Calculated properties

* GaAlPSb (I212121), +3.6% shear strain between [100] and [001]: GGA-PBEsol hole mass (harmonic mean over directions) 0.149 m_e
* rutile titanium dioxide (P4$_{2}$/mnm, #136), at a pressure of 3 GPa: GGA-PBE (remark: doubtful) mean electron effective mass 0.86 m_e; vs measured: TiO2 (anatase, I41/amd) at ambient pressure: electron mass = 1 m_e (smallest effective mass, slightly oxygen-deficient)
* Mn5Si3-type pentatantalum trisilicide: GGA-PBEsol density of states within about 0.4 eV of the Fermi level 0.627 states/eV per atom
* InB$_{2}$N$_{2}$As (P3m1, #156): rev-vdW-DF2 volume 10.9 Å³/atom
* Ag2CuIn (Pmn21): r2SCAN meta-GGA volume 16.9 Å³/atom
* InGaO2 (P63/mmc): GGA-PBE density 6.765 g/cm³, mean distance to the nearest neighbour 2.098 Å, lattice constant a 3.043 Å, lattice constant c 13.26 Å, mean distance from the In site to its 2 nearest neighbours 2.292 Å
* ScSbSeTe2, sheet, +1% biaxial strain in its plane: DFT-LDA lowest optical phonon at the zone centre (negative if imaginary) 54.40 cm⁻¹
* MgGaAlO$_{4}$ (magnesium gallium aluminum oxide) (Imma, #74), -1% isotropic strain within the (001) plane: GGA-PBE volume 10.2 Å³/atom
* EuZn$_{2}$PAs (P3m1, #156), [11-20], [1-100] shear strain component = +1.2%: GGA-PBE largest spin moment on one atom 6.564 μB, energy relative to the unstrained cell 0.413 meV/atom, shear stress 0.511 GPa
* Co-Ni-Pt compound CoNi$_{2}$Pt (P2/m, #10): DFT-LDA volume 11.4 Å³/atom
* ZrTiSnS$_{6}$ (zirconium titanium tin sulfide), freestanding sheet: r²SCAN+rVV10 ionization energy 6.76 eV
* TiTaWN$_{3}$ (titanium tantalum tungsten nitride) (Pm, #6), at a pressure of 4.5 GPa: r2SCAN meta-GGA density of states within about 0.4 eV of the Fermi level 0.177 states/eV per atom
* W2V2S5Te3 (Cm), -2.4% biaxial strain in the (100) plane: r²SCAN+D3(BJ) energy relative to the unstrained cell 15.89 meV/atom, mean in-plane stress, positive in tension -4.924 GPa
* NiAs-type chromium antimonide, nonmagnetic calculation: GGA-PBE density of states within about 0.4 eV of the Fermi level 1.216 states/eV per atom
* SnSb$_{2}$O$_{6}$ (R3, #146), uniaxial ε_[11-20] = +1.5%, ε$_{⊥}$ = 0: HSE06@PBE calculated smallest direct gap 3.068 eV
* PrNiGe (Pnma): GGA-PBE lattice constant a 7.315 Å, lattice constant b 4.381 Å, lattice constant c 7.311 Å
* CdAs (P63/mmc): optB86b-vdW (remark: doubtful: it includes the strain energy of another functional's geometry) energy relative to the Pbca structure 216.1 meV/atom
* ordered MgSi$_{0.5}$Ge$_{0.5}$O$_{3}$ (R3, #146), +1% isotropic strain within the (0001) plane: DFT-LDA static dielectric constant 10.0
* ordered Zr$_{0.5}$Ti$_{0.5}$Si (Cmmm, #65): MACE-MPA-0 (machine-learned potential) volume 16.4 Å³/atom
* ZnSnO$_{2}$ (zinc tin oxide) (Pmm2, #25): PBE+D3(BJ) longest distance from Sn to its first shell of neighbours 2.264 Å
* PbSnNb$_{2}$O$_{6}$ (lead tin niobium oxide) (P4/mmm, #123), +1.6% isotropic strain within the (100) plane: GGA-PBEsol lattice constant c 8.179 Å, density 7.548 g/cm³, mean distance to the nearest neighbour 2.188 Å, shortest distance from Sn to its first shell of neighbours 2.854 Å, longest distance from Sn to its first shell of neighbours 2.892 Å, strain normal to the (100) plane -0.990 %
* antifluorite dirhodium phosphide: DFT-LDA volume 13.6 Å³/atom; vs measured: volume = 13.90 Å³/atom (diffraction)
* ordered AlTe$_{0.5}$Se$_{0.25}$S$_{0.25}$ (P3m1, #156): PBE+D3(BJ) elastic constant C13 11.57 GPa, elastic constant C33 33.43 GPa, elastic constant C44 9.38 GPa, Poisson's ratio (Hill average) 0.250
* BaFe$_{2}$HfO$_{6}$ (barium iron hafnium oxide) (R3, #146): r2SCAN meta-GGA (remark: doubtful: it includes the strain energy of another functional's geometry) formation energy -2.56 eV/atom